Zr4Au3 (space group I4/mmm) was studied in r²SCAN (remark: metallic, and in good metals electrons carry most of the heat), where its K/G equals 2.46, its longitudinal wave speed c_L equals 4.27 km s⁻¹, its transverse speed of sound equals 2.19 km s⁻¹, its Debye velocity equals 2.45 km s⁻¹, its Debye temperature equals 267 K and its κ_min equals 0.64 W/(m·K). Within r²SCAN, hexagonal TmNiP (space group P6_3/mmc, No. 194) (remark: metallic, and in good metals electrons carry most of the heat) is found to have a K/G of 1.96, a longitudinal wave speed c_L of 5.14 km s⁻¹, a transverse speed of sound of 2.83 km s⁻¹, a Debye velocity of 3.15 km s⁻¹, a Debye temperature of 372 K and a κ_min of 0.94 W/(m·K). Within r2SCAN+rVV10, Ni5SiSe2 (space group I4/mmm) (remark: metallic, and in good metals electrons carry most of the heat) is found to have a K/G of 1.34, a longitudinal wave speed c_L of 4.22 km s⁻¹, a transverse speed of sound of 2.58 km s⁻¹, a Debye velocity of 2.85 km s⁻¹, a Debye temperature of 353 K and a κ_min of 0.90 W/(m·K). hexagonal CaPt4In6 (space group P-6m2, No. 187) was studied in r²SCAN (remark: metallic, and in good metals electrons carry most of the heat), where its K/G equals 4.40, its longitudinal wave speed c_L equals 3.65 km s⁻¹, its transverse speed of sound equals 1.52 km s⁻¹, its Debye velocity equals 1.72 km s⁻¹, its Debye temperature equals 187 K and its κ_min equals 0.49 W/(m·K). orthorhombic CaIrZnSn (space group Cmc2_1, No. 36) was studied in r²SCAN (remark: metallic, and in good metals electrons carry most of the heat), where its K/G equals 2.15, its longitudinal wave speed c_L equals 3.63 km s⁻¹, its transverse speed of sound equals 1.95 km s⁻¹, its Debye velocity equals 2.17 km s⁻¹, its Debye temperature equals 237 K and its κ_min equals 0.56 W/(m·K). tetragonal YRhPtSi2 (space group P4/nmm, No. 129) was studied in r²SCAN (remark: metallic, and in good metals electrons carry most of the heat), where its K/G equals 2.28, its longitudinal wave speed c_L equals 5.55 km s⁻¹, its transverse speed of sound equals 2.92 km s⁻¹, its Debye velocity equals 3.27 km s⁻¹, its Debye temperature equals 380 K and its κ_min equals 0.97 W/(m·K). tetragonal CaAu2ZnGa (space group I-4m2, No. 119) was studied in r²SCAN (remark: metallic, and in good metals electrons carry most of the heat), where its K/G equals 7.19, its longitudinal wave speed c_L equals 3.17 km s⁻¹, its transverse speed of sound equals 1.09 km s⁻¹, its Debye velocity equals 1.24 km s⁻¹, its Debye temperature equals 135 K and its κ_min equals 0.40 W/(m·K). Within r²SCAN, tetragonal Hf2Cu2GeSiAs2 (space group P-4m2, No. 115) (remark: metallic, and in good metals electrons carry most of the heat) is found to have a K/G of 1.70, a longitudinal wave speed c_L of 5.00 km s⁻¹, a transverse speed of sound of 2.87 km s⁻¹, a Debye velocity of 3.19 km s⁻¹, a Debye temperature of 376 K and a κ_min of 0.94 W/(m·K). Within r²SCAN, Ca2RuO4 (space group I4/mmm) (remark: metallic, and in good metals electrons carry most of the heat) is found to have a K/G of 2.08, a longitudinal wave speed c_L of 7.56 km s⁻¹, a transverse speed of sound of 4.09 km s⁻¹, a Debye velocity of 4.57 km s⁻¹, a Debye temperature of 584 K and a κ_min of 1.6 W/(m·K). Measurements on Ca2RuO4 (orthorhombic S-Pbca layered perovskite) find a Debye temperature of 400 K (single crystal, calorimetric, relaxation calorimetry). rhombohedral SrYSe2 (space group R-3m, No. 166) was studied in r2SCAN+rVV10 (remark: metallic, and in good metals electrons carry most of the heat), where its K/G equals 1.61, its longitudinal wave speed c_L equals 4.76 km s⁻¹, its transverse speed of sound equals 2.78 km s⁻¹, its Debye velocity equals 3.08 km s⁻¹, its Debye temperature equals 308 K and its κ_min equals 0.65 W/(m·K). orthorhombic YHfGe4 (space group Amm2, No. 38) was studied in r²SCAN (remark: metallic, and in good metals electrons carry most of the heat), where its K/G equals 1.46, its longitudinal wave speed c_L equals 4.86 km s⁻¹, its transverse speed of sound equals 2.91 km s⁻¹, its Debye velocity equals 3.22 km s⁻¹, its Debye temperature equals 356 K and its κ_min equals 0.82 W/(m·K). triclinic Tl2U3O8(IO3)4 (space group P-1, No. 2) was studied in r²SCAN, where its K/G equals 1.54, its longitudinal wave speed c_L equals 2.61 km s⁻¹, its transverse speed of sound equals 1.54 km s⁻¹, its Debye velocity equals 1.71 km s⁻¹, its Debye temperature equals 197 K and its κ_min equals 0.47 W/(m·K). orthorhombic Ba2Pd3P3 (space group Immm, No. 71) was studied in r²SCAN (remark: metallic, and in good metals electrons carry most of the heat), where its K/G equals 2.19, its longitudinal wave speed c_L equals 4.54 km s⁻¹, its transverse speed of sound equals 2.42 km s⁻¹, its Debye velocity equals 2.70 km s⁻¹, its Debye temperature equals 293 K and its κ_min equals 0.69 W/(m·K). Within r2SCAN+rVV10, hexagonal WMo3Te2Se6 (space group P-6m2, No. 187) is found to have a K/G of 1.40, a longitudinal wave speed c_L of 3.51 km s⁻¹, a transverse speed of sound of 2.12 km s⁻¹, a Debye velocity of 2.35 km s⁻¹, a Debye temperature of 250 K and a κ_min of 0.55 W/(m·K). Within r²SCAN, V3SiC (space group Pnma) (remark: metallic, and in good metals electrons carry most of the heat) is found to have a K/G of 1.65, a longitudinal wave speed c_L of 8.57 km s⁻¹, a transverse speed of sound of 4.97 km s⁻¹, a Debye velocity of 5.51 km s⁻¹, a Debye temperature of 729 K and a κ_min of 2.0 W/(m·K). tetragonal ZnMnSnO4 (space group P4_122, No. 91) was studied in r2SCAN+U, where its K/G equals 2.48, its longitudinal wave speed c_L equals 6.30 km s⁻¹, its transverse speed of sound equals 3.23 km s⁻¹, its Debye velocity equals 3.62 km s⁻¹, its Debye temperature equals 470 K and its κ_min equals 1.4 W/(m·K).